Simulation summary

With r²SCAN, we obtain for the Ta-Co compound Ta4Co25 (space group I-43m, No. 217) an average volume per atom of 11.6 Å³/atom.
Calculations on the Sc-Zr-Os compound ScZr3Os4 (space group Im-3m, No. 229) with GGA-PBEsol yield an average volume per atom of 16.9 Å³/atom.
Calculations on epsilon-tricopper antimonide with r²SCAN yield an average volume per atom of 14.6 Å³/atom.
Calculations on BiTe2 (bismuth telluride) (space group C2/m, No. 12) (spin polarization neglected) with r2SCAN+rVV10 yield an average volume per atom of 35.0 Å³/atom.
Calculations on Mg11Ba2Tl2Sb2F34 (space group P-1, No. 2) with r²SCAN yield an average volume per atom of 13.2 Å³/atom.
Calculations on ordered Na0.5Li0.5Ca2SbO (space group P2/m, No. 10) with r2SCAN+rVV10 yield an average volume per atom of 20.4 Å³/atom.
With r2SCAN+rVV10, we obtain for the Na-Ba-Bi compound NaBaBi (space group P-62m, No. 189) an average volume per atom of 36.5 Å³/atom. Experimentally, it has a volume of 36.16 Å³/atom (diffraction).
With r²SCAN, we obtain for Ti3O5 (trititanium pentoxide) (space group C2/m, No. 12) an average volume per atom of 11.6 Å³/atom. In the lab, Ti3O5 (C2/m) shows a volume of 10.93 Å³/atom (diffraction).
With r2SCAN+rVV10, we obtain for InGaTeSe (space group R3m) an average volume per atom of 30.0 Å³/atom.
With r²SCAN, we obtain for V3Zn2N (vanadium zinc nitride) (space group P4_132, No. 213) an average volume per atom of 11.6 Å³/atom.
With r²SCAN, we obtain for Zr3TiPt2N (zirconium titanium platinum nitride) (space group Fd-3m, No. 227) an average volume per atom of 16.5 Å³/atom.
Calculations on InTa3Se2 (space group P4/mmm) with GGA-PBEsol yield an average volume per atom of 19.5 Å³/atom.
Calculations on RuFe2Te3Se3 (space group Pmn2_1, No. 31) with r2SCAN+rVV10 yield an average volume per atom of 19.3 Å³/atom.
With r2SCAN+rVV10, we obtain for PbHg3Ti4O12 (lead mercury titanium oxide) (space group Im-3, No. 204) an average volume per atom of 11.5 Å³/atom.
Calculations on Si3P4 (space group C2/m, No. 12) with r²SCAN yield an average volume per atom of 23.5 Å³/atom.
Calculations on Mg2Zn5Al2O14H14Br4Cl2F4 (space group P1) with r2SCAN+rVV10 yield an average volume per atom of 12.3 Å³/atom.